Simulation summary

DFT (LDA) run on CrOBr in Pmmn, sheet, 1 layer finished: ionisation energy = 5.25 eV
DFT-PBEsol run on trigonal Cd2Zn2S3Te in P3m1, (11-20) surface, 6.1 Å thick film finished: ionisation energy = 5.60 eV
rVV10 run on rhombohedral SnSb2Te4 in R-3m, two-dimensional crystal, 1 ML finished: ionisation energy = 5.00 eV
HSE03 run on tetragonal PbSn4Se5 in I4/mmm, (110) surface, 9.0 Å thick film finished: ionisation energy = 4.24 eV
r2SCAN+D3(BJ)-ATM run on MoSSe in Pnma, sheet, 1 layer finished: ionisation energy = 5.81 eV
PBE+D3 run on α-CdSO4 in Pmn21, (100) surface, 13.0 Å film finished: ionisation energy = 7.62 eV
HSE06@PBE run on 2H epsilon-gallium(II) selenide, two-dimensional crystal, 2 layers thick finished: ionisation energy = 5.82 eV [measured: GaSe (P-6m2): ionisation energy 5.4 eV (ultraviolet photoemission in ultrahigh vacuum)]
HSE06@PBE run on trigonal GaAlN2 in P3m1, (11-20) surface, 9.5 Å thick film finished: ionisation energy = 6.70 eV
HSE06@PBE run on trigonal Pb2STe in P3m1, (11-20) surface, 6.5 Å thick film finished: ionisation energy = 4.90 eV
DFT-PBE run on CaMgC2N4 in C2/m, (010) surface, 8.6 Å film finished: ionisation energy = 4.63 eV
DFT-PBE run on MgLiP in P-62m, (10-10) surface, 17.0 Å film finished: ionisation energy = 3.81 eV
PBE+D3(BJ) run on 1T-hafnium diselenide, two-dimensional crystal, 2 layers thick finished: ionisation energy = 5.44 eV
DFT-PBE run on Na5ClBr4 in I4/mmm, (100) surface, 8.4 Å film finished: ionisation energy = 6.00 eV
DFT (LDA) run on rhombohedral NaAlSSe in R3m, (11-20) surface, 12.6 Å thick film finished: ionisation energy = 5.07 eV
PBE+D3(BJ) run on tetragonal SiS2 in I-42d, (110) surface, 5.7 Å film finished: ionisation energy = 6.62 eV
DFT-PBEsol run on monoclinic rubidium fluorosulfite in P2_1/m, (001) surface, 6.8 Å thick film finished: ionisation energy = 6.33 eV
HSE06@PBE run on cubic diamond (carbon), (110) surface, H-terminated 7.5 Å slab finished: ionisation energy = 3.77 eV
DFT-PBE run on Cs2S3 in Cmc21, (100) surface, 11.7 Å film finished: ionisation energy = 4.19 eV
HSE06@PBE run on monoclinic SnPtS4 in P2/m, two-dimensional crystal, 3 layers thick finished: ionisation energy = 6.52 eV
revTPSS run on hexagonal diamond Si in P63/mmc, (10-10) surface, 16.6 Å film, hydrogen-capped finished: ionisation energy = 4.54 eV
r2SCAN+rVV10 run on antifluorite magnesium stannide, (111) surface, 15.7 Å thick film finished: ionisation energy = 3.45 eV
DFT-PBE run on trigonal Ga3PAsSb in P3m1, (11-20) surface, 6.1 Å thick film finished: ionisation energy = 4.89 eV
AM05 run on CdSiP2, (11-20) film, about 8 Å thick (on the ordered crystal's own axes), with As for the outermost P finished: ionisation energy = 4.91 eV
DFT (LDA) run on wurtzite beryllium selenide in P6_3mc, (11-20) surface, 3.7 Å thick film finished: ionisation energy = 6.68 eV
DFT-PBEsol run on monoclinic rubidium germanium chloride in P2_1/m, (100) surface, 5.5 Å thick film finished: ionisation energy = 6.32 eV
HSE06@PBE run on tetragonal GaAl4P5 in I-4, (100) surface, 8.6 Å thick film finished: ionisation energy = 5.95 eV
HSEsol run on trigonal GaAlAs2 in P3m1, (11-20) surface, 10.0 Å thick film finished: ionisation energy = 5.75 eV
DFT-PBE run on ScGaN2 in R-3m, (10-10) surface, 5.4 Å film (remark: doubtful: the cells may differ in a second way, such as a distortion that only some of them made, so their differences needn't come from the stated change) finished: ionisation energy = 3.56 eV
DFT-HSE06 run on β-HgS in F-43m, (110) surface, 16.6 Å film finished: ionisation energy = 6.06 eV [measured: HgS (phase not stated): ionisation energy 5.9 eV (photoelectric threshold)]
DFT-HSE06 run on rhombohedral K4BePAs in R3m, (11-20) surface, 11.3 Å thick film finished: ionisation energy = 2.93 eV
PBE+D3(BJ) run on monoclinic CuAlI4 in C2/m, two-dimensional crystal, 1 ML finished: ionisation energy = 4.69 eV
HSE06@PBE run on trigonal Mg3STe2 in P3m1, (11-20) surface, 6.5 Å thick film finished: ionisation energy = 6.15 eV